First-principles data

Q: What does PW91 give for Zr₂TaC₃ (P3̄m1, trigonal)?
A: The density of states within about 0.2 eV of the Fermi energy is 0.256 states/eV per atom.

Q: What does GGA-PBEsol give for WMo6 (R-3) (-2% biaxial strain in the (0001) plane)?
A: The V/N is 15.1 Å³ per atom.

Task: estimate the PET-OMat-S (machine-learned potential) result for zinc-blende BP (F-43m) (+3% uniaxial strain along [111]).
Answer: lowest Γ-point phonon frequency excluding acoustic modes (imaginary reported as negative) 760.7 1/cm

Task: estimate the GGA-PBE result for cubic BaTiO3 (Pm-3m) (-1% biaxial strain in the (111) plane) (remark: doubtful).
Answer: m_h* (harmonic average over directions) 1.145 m0

Q: What does LAK give for VAlS₃ (R32, rhombohedral)?
A: The density of states within about 0.2 eV of the Fermi energy is 0.276 states/eV per atom, the spin polarization near E_F is 100 % and the maximum local spin moment is 1.884 μB.

Q: What does AM05+U give for CrVO4-type FeVO₄ (remark: not the ground state)?
A: The calculated E_gap is 1.38 eV.
When FeVO4 (P-1) is measured, the optical gap is 2.1 eV.

Q: What does GGA-PBE give for NbSiC2 (P-4m2)?
A: The V/N is 12.5 Å³ per atom.

Q: What does CHGNet 0.3.0 (machine-learned potential) give for NbWO₅ (Amm2, orthorhombic) (remark: without LO-TO splitting)?
A: The top zone-centre optical mode is 695 1/cm.

Q: What does GGA-PBEsol give for ZrTeO₅ (Amm2, orthorhombic)?
A: The volumetric mass density is 4.899 g/cm3, the mean NN distance is 1.920 Å, the cell parameter a is 3.868 Å, the length of lattice vector b is 3.908 Å, the cell parameter along the c axis is 13.40 Å and the average distance from the Te site to its 6 nearest neighbors is 1.943 Å.

Q: What does rev-vdW-DF2 give for Ge₂As₂Te₅ (P3̄m1, trigonal) (-2% equibiaxial strain in (0001))?
A: The calculated minimum direct energy gap is 0.431 eV.

Task: estimate the GGA-PBE result for NiPd (P3̄m1, trigonal) (remark: doubtful: it includes the strain energy of another functional's geometry).
Answer: enthalpy of formation 0.10 eV atom⁻¹

Q: What does GGA-PBE give for Mg2CdZnTe4 (Cm)?
A: The average distance from the Te site to its 4 nearest neighbors is 2.797 Å.

Q: What does GGA-PBE give for Al₂B₃N₄P (Imm2, orthorhombic) (remark: without LO-TO splitting)?
A: The top zone-centre optical mode is 995 1/cm.

Q: What does PET-OMat-S (machine-learned potential) give for 4H-SiC (+0.75% equibiaxial strain in (0001)) (remark: without LO-TO splitting)?
A: The top zone-centre optical mode is 892 1/cm.
When unstrained SiC (3-layer polytype, F-43m) is measured, the highest zone-centre phonon is 795 cm⁻¹ (Raman).

Task: estimate the r2SCAN meta-GGA result for LuAlO₃ (R3m, rhombohedral) (remark: doubtful: it includes the strain energy of another functional's geometry).
Answer: enthalpy of formation -3.54 eV atom⁻¹

Task: estimate the PET-OMat-S (machine-learned potential) result for HfTa₄NbC₆ (P3m1, trigonal) (+2.4% axial strain along [112̄0] at fixed cross-section).
Answer: ΔE vs. the undeformed cell 10.15 meV atom⁻¹ and uniaxial tensile stress (negative in compression) 11.59 GPa

Q: What does MACE-MPA-0 (machine-learned potential) give for Mg₂AsI (R3m, rhombohedral) (uniaxial strain ε = +1.5% along [112̄0])?
A: The lowest Γ-point phonon frequency excluding acoustic modes (imaginary reported as negative) is 49.96 1/cm.

Task: estimate the PET-MAD-S 1.6 (machine-learned potential) result for Zr₃Ti₃C₂N₄ (Cm, monoclinic) (remark: without LO-TO splitting).
Answer: top zone-centre optical mode 625 1/cm

Task: estimate the CHGNet 0.3.0 (machine-learned potential) result for Na2NiTiO4 (P2/m) (+1.5% biaxial strain in the (100) plane).
Answer: ΔE vs. the undeformed cell 2.320 meV atom⁻¹ and mean in-plane stress σ_∥ (positive = tensile) 2.249 GPa

Q: What does revTPSS give for gamma-TiAl (P4/mmm, tetragonal) (uniaxial strain ε = +2% along [100])?
A: The V/N is 16.0 Å³ per atom.

Q: What does GGA-PBE give for TiVSi₂ (Pmmm, orthorhombic)?
A: The density of states within about 0.2 eV of the Fermi energy is 0.704 states/eV per atom, the average electron speed at the Fermi level is 3.661 10⁵ m/s, the shear modulus (VRH average) is 57.17 GPa, the E_Hill is 151.8 GPa, the ν_VRH is 0.328 and the polycrystalline longitudinal elastic wave velocity v_l is 6.918 km s⁻¹.

Task: estimate the r2SCAN meta-GGA result for Rb₄Au₇Sn₂ (R3̄m, rhombohedral) (uniaxial strain ε = +1.5% along [0001]).
Answer: avg. transverse strain ε_T -0.577 %

Q: What does GGA-PBEsol give for fcc Fe (remark: not the ground state)?
A: The total magnetic moment per atom is 0.39 μB/atom.
When Fe (fcc, Fm-3m) is measured, the saturation moment per atom is 2.5 μB (film, metastable fcc, epitaxial, high-spin, lattice constant 3.65 A).

Q: What does r2SCAN meta-GGA give for Sr₂RuSnO₆ (P4/mmm, tetragonal) (remark: doubtful)?
A: The maximum local spin moment is 1.439 μB.